Computed values

Calculations on InGa2P3 in R3 (at 1.5 GPa) with PBE yield a reciprocal of the direction-averaged inverse hole effective mass of 0.217 m_e.
In experiments on BP (F-43m) at ambient pressure, the volume is 11.68 Å³/atom (diffraction). Calculations on wurtzite BP in P63mc (at 2.5 GPa) with r2SCAN yield a mean atomic volume of 12 Å³ per atom.
Calculations on Hf2Ti2CrC5 in R-3m ((0001)-plane biaxial strain: -2%) with PET-OMat-S (machine-learned potential) yield a mean atomic volume of 11 Å³ per atom.
With HSEsol, we obtain for K4ZnP2 in R-3m (on the lattice of K4CdP2) a calculated minimum direct energy gap of 1.531 eV.